Computed values

DFT-PBE run on monteponite (CdO) finished: ΔH_f = -1.0 eV per atom [lab value: formation enthalpy -61.7 kcal/mol, or -1.34 eV/atom (monteponite, 298 K)]
r²SCANh run on monoclinic Li2SO4·H2O (space group P2_1, #4) finished: ΔH_f = -1.8 eV per atom [lab value: formation enthalpy -414.2 kcal/mol for Li2SO4(H2O) (298 K)]
r²SCAN, corrected for spin-orbit coupling run on RbPb2Cl5 (space group P21/c) finished: ΔH_f = -1.6 eV per atom
revPBE run on NaAl11O17 (space group P63/mmc) finished: ΔH_f = -2.8 eV per atom
DFT-PBEsol run on gillespite (FeBaSi4O10) finished: ΔH_f = -2.7 eV per atom
r²SCAN+D3 run on monoclinic YK3F6 (space group P2_1/c, #14) finished: ΔH_f = -3.6 eV per atom
PBE+D3 run on GdAgGe (space group P-62m) finished: ΔH_f = -0.7 eV per atom
DFT-PBEsol run on C15 V2Hf finished: ΔH_f = 0.0 eV per atom
PBE0 run on MoBr3 (space group Pmmn) finished: ΔH_f = -0.8 eV per atom [lab value: MoBr3 (phase not stated): formation enthalpy -284 kJ/mol (298 K)]
r²SCAN+rVV10 run on orthorhombic NbCuCs2Se4 (space group Fddd, #70) finished: ΔH_f = -1.2 eV per atom
RPBE run on barite-type PbSO4 finished: ΔH_f = -1.3 eV per atom [lab value: formation enthalpy -219.5 kcal/mol, or -1.5864 eV/atom (single crystal, 298 K)]
DFT (LDA) run on 3C-SiC (space group F-43m) finished: ΔH_f = -0.3 eV per atom [lab value: formation enthalpy -65.3 kJ/mol (β, cubic, 298 K)]
revTPSS run on C15 TaCo2 (space group Fd-3m) finished: ΔH_f = -0.2 eV per atom
BLYP run on rhombohedral WLi2O4 (space group R-3, #148) finished: ΔH_f = -2.5 eV per atom [lab value: formation enthalpy -1603.7 kJ/mol, or -2.3745 eV/atom (hexagonal, 298 K)]
OFR2 run on rhombohedral AsI3 (space group R-3, #148) (remark: it relaxed far from the starting structure) finished: ΔH_f = -0.2 eV per atom [lab value: formation enthalpy -58.2 kJ/mol (D0_5, trigonal, 298 K)]
HSE06, corrected for spin-orbit coupling run on spinel Cr2HgSe4 finished: ΔH_f = -0.7 eV per atom
PET-OMATPES (a learned potential that was trained on r²SCAN), at its own relaxed structure and not DFT's run on pyrite-type MnTe2 (space group Pa-3, #205) finished: ΔH_f = -0.5 eV per atom [lab value: formation enthalpy -30 kcal/mol (298 K)]
rev-vdW-DF2 run on Cs2MgSn3Se8 (space group P212121) finished: ΔH_f = -0.7 eV per atom
r²SCAN0 run on rhombohedral Na3Li(SO4)2·6H2O (space group R3c, #161) finished: ΔH_f = -1.5 eV per atom
HSE06+D3 run on stibiocolumbite (NbSbO4) finished: ΔH_f = -2.1 eV per atom
r²SCAN+D3 run on monoclinic WZnO4 finished: ΔH_f = -2.1 eV per atom [lab value: formation enthalpy -1231 kJ/mol (298 K, Kubaschewski's thermochemical tables)]
DFT-HSE06 run on pyrite-type MnSe2 (space group Pa-3) finished: ΔH_f = -0.7 eV per atom [lab value: formation enthalpy -180.5 kJ/mol, or -0.62359 eV/atom (298 K)]
DFT-PBE run on monoclinic LiH3Se2O6 (space group Pc, #7) finished: ΔH_f = -1.0 eV per atom [lab value: formation enthalpy -1371.7 kJ/mol (single crystal, 298.15 K, solution calorimetry)]
r²SCAN0 run on K2NiF4-type ZrBa2S4 finished: ΔH_f = -2.3 eV per atom
revPBE run on almandine garnet Al2Fe3Si3O12 finished: ΔH_f = -2.1 eV per atom [lab value: formation enthalpy -5260.6 kJ/mol, or -2.7262 eV/atom (almandine, 298 K)]
LAK run on Ba3GeS5 (space group Pnma) finished: ΔH_f = -1.9 eV per atom
r²SCAN+D4 run on orthorhombic In2La2BaSe7 (space group Pbam, #55) finished: ΔH_f = -1.7 eV per atom
r²SCAN+D3 run on rock-salt RbCl (space group Fm-3m) finished: ΔH_f = -2.3 eV per atom [lab value: formation enthalpy -104.9 kcal/mol (298 K)]
MS2 run on aragonite-type PbCO3 finished: ΔH_f = -1.4 eV per atom [lab value: formation enthalpy -700 kJ/mol (cerussite, 298 K)]
vdW-DF3-opt2 run on WOF4 (space group P-1) finished: ΔH_f = -2.7 eV per atom [lab value: WOF4 (monoclinic, C2/m): formation enthalpy -1445 kJ/mol, or -2.496 eV/atom]
DFT-r2SCAN run on orthorhombic PtSi finished: ΔH_f = -0.7 eV per atom [lab value: formation enthalpy -120 kJ/mol, or -0.62 eV/atom (298.15 K)]
DFT (LDA) run on orthorhombic ZnBi2B2O7 (space group Pba2, #32) finished: ΔH_f = -2.1 eV per atom